Computed values

MoSeTe [P-6m2], (0001) plane strained biaxially by -1.5%
functional: PBE+D3(BJ)
mean atomic volume: 21.3 Å³ per atom

Al3Pt2 [P-3m1]
functional: MACE-MPA-0 (machine-learned potential)
mean atomic volume: 16.2 Å³ per atom

YBr [P-3m1]
functional: r2SCAN+D3(BJ)
mean atomic volume: 30.6 Å³ per atom

ZrHfSiO6 [P2], under uniaxial strain of +3% in the [010] direction
functional: PBEsol
mean atomic volume: 20.7 Å³ per atom

CdZn3S3Se [R3m], +1% biaxial strain in the (0001) plane
functional: SevenNet-0 (machine-learned potential)
mean atomic volume: 22.7 Å³ per atom

CdO [F-43m]
functional: MACE-MPA-0 (machine-learned potential)
mean atomic volume: 17.1 Å³ per atom
experiment: CdO (Fm-3m): volume 12.95 Å³/atom (diffraction)

WMo2N3 [Cmc2_1], P = 7.5 GPa
functional: PBEsol
mean atomic volume: 9.6 Å³ per atom

NbSnS4 [P2/m]
functional: PBE+D3(BJ)
mean atomic volume: 21.0 Å³ per atom

InGa2As3 [P3m1]
functional: LDA
mean atomic volume: 24.0 Å³ per atom

ordered BaZr0.5Ti0.5O3 [P4/mmm], (110) plane strained biaxially by +1%
functional: PBE
mean atomic volume: 14.4 Å³ per atom

ordered Sc0.5Ga0.5N [R-3m]
functional: r2SCAN
mean atomic volume: 10.4 Å³ per atom

FeIn2S4 [Fd-3m], alternating spin-up and spin-down (001) planes
functional: PBEsol
mean atomic volume: 20.6 Å³ per atom

ordered BaZr0.5Hf0.5O3 [Fm-3m]
functional: PBE
mean atomic volume: 14.9 Å³ per atom

ordered PbSe0.5Te0.5 [Pm], (010) plane strained biaxially by +3%
functional: PET-MAD-S 1.6 (machine-learned potential)
mean atomic volume: 33.8 Å³ per atom

ZnRuP2 [R3m]
functional: vdW-DF
mean atomic volume: 20.2 Å³ per atom

ordered Mg0.25Hg0.75Te [Pm]
functional: PBEsol
mean atomic volume: 34.3 Å³ per atom

MgCuO2 [P-6m2], -1% biaxial strain in the (0001) plane
functional: PBEsol+U
mean atomic volume: 10.7 Å³ per atom

KYHf2O6 [P4/mmm]
functional: PBE
mean atomic volume: 13.7 Å³ per atom

In2Ga4As5Sb [P3m1]
functional: PET-OMat-S (machine-learned potential)
mean atomic volume: 26.8 Å³ per atom

ZrW2TiSi4 [Pm], -1.5% biaxial strain in the (001) plane
functional: MACE-MPA-0 (machine-learned potential)
remark: doubtful: it relaxed to a cell whose proportions differ from the given one's by over 8%
mean atomic volume: 14.8 Å³ per atom

Ga2Al2GeO8 [Cm], under uniaxial strain of +1% in the [001] direction
functional: SevenNet-l3i5 (machine-learned potential)
mean atomic volume: 10.8 Å³ per atom

MgCdZnO3 [Imm2], under uniaxial strain of +3% in the [100] direction
functional: MACE-MPA-0 (machine-learned potential)
mean atomic volume: 13.8 Å³ per atom

rhombohedral NaNbO3 [R3c]
functional: SevenNet-0 (machine-learned potential)
mean atomic volume: 12.6 Å³ per atom
experiment: volume 11.93 Å³/atom (84 K, diffraction)

SmMn2C2 [Fddd]
functional: PBE
mean atomic volume: 11.9 Å³ per atom

BaAlSiH [P3m1], (0001) plane strained biaxially by -1%
functional: revPBE
mean atomic volume: 21.5 Å³ per atom

TiW [Cmmm], (001) plane strained biaxially by -1%
functional: EAM (force field)
mean atomic volume: 16.6 Å³ per atom

ordered Sn0.25Ge0.375Si0.375 [Cm], under uniaxial strain of +2.4% in the [100] direction
functional: PET-MAD-S 1.6 (machine-learned potential)
mean atomic volume: 24.9 Å³ per atom

SmCo4B4 [P4_2/n]
functional: PBE
mean atomic volume: 10.4 Å³ per atom

ZnNb2Se6 [P4_2/mnm]
functional: PBEsol
mean atomic volume: 23.3 Å³ per atom

SnAl2 [Immm], (010) plane strained biaxially by +0.8%
functional: PET-OMAD-S (machine-learned potential)
mean atomic volume: 20.1 Å³ per atom

CuAl2O4 spinel
functional: PET-OMat-S (machine-learned potential)
mean atomic volume: 9.7 Å³ per atom
experiment: volume 9.33 Å³/atom (diffraction)

BiCuSeO [P4/nmm], P = 10 GPa
functional: PET-OMat-S (machine-learned potential)
mean atomic volume: 15.9 Å³ per atom